DFT results

(110) TiHfTe4 surface (Imma, No. 74), thickness t = 8.3 Å
functional: HSE
remark: doubtful
computed smallest direct gap: 0.328 eV

Ag2BrI (P63mc, No. 186), free-standing 2D crystal, 1L
functional: PBE0@PBE
computed smallest direct gap: 3.484 eV

In4RbI5 (I4/m, No. 87)
functional: r²SCAN
computed smallest direct gap: 2.017 eV

(010) strontium trisulfide surface (Aea2, No. 41), thickness t = 4.0 Å
functional: r²SCAN
computed smallest direct gap: 1.849 eV

Sr2SnO4 (Cmce), (110) surface, 13.0 Å film
functional: HSE
computed smallest direct gap: 4.061 eV
measured: bulk Sr2SnO4 (Cmce): optical gap 4.6 eV (roughly, at an unstated temperature, by optical absorption)

K3H2F (Immm, No. 71)
functional: SCAN+rVV10
computed smallest direct gap: 4.416 eV

GeSb2Te4 (Pbam), sheet, 2 layers
functional: HSE
computed smallest direct gap: 1.211 eV

ZnCaSrP2 (Cmc21, No. 36)
functional: SCAN+rVV10
computed smallest direct gap: 1.449 eV

GeSSe (Pmm2, No. 25), free-standing 2D crystal, 1L
functional: rVV10
computed smallest direct gap: 0.347 eV

(100) AuCuCs2Cl2Br4 surface (I4/mmm, No. 139), thickness t = 7.5 Å
functional: HSE
computed smallest direct gap: 2.017 eV

(100) IrCuS2 surface (C2/m, No. 12), thickness t = 5.8 Å
functional: HLE16
remark: doubtful: the cells may differ in a second way, such as a distortion that only some of them made, so their differences needn't come from the stated change
computed smallest direct gap: 0.995 eV

SrPSe3 (P21/c, No. 14)
functional: HSE12
computed smallest direct gap: 3.419 eV

(100) Zn2MgTe3 surface (I-4m2, No. 119), thickness t = 6.5 Å
functional: GGA-PBEsol
computed smallest direct gap: 1.827 eV

antimony(III) sulfide (P21/c, No. 14), free-standing 2D crystal, 4-layer slab
functional: DFT-LDA
computed smallest direct gap: 1.769 eV
measured: bulk Sb2S3 (Pnma): smallest direct gap 1.72 eV (single crystal, optical absorption)

MoNaO3F (P21/m, No. 11)
functional: GGA-PBEsol
computed smallest direct gap: 3.233 eV

Mg2CdSe3 (Cc), (010) surface, 19.0 Å film
functional: N12-SX
computed smallest direct gap: 3.132 eV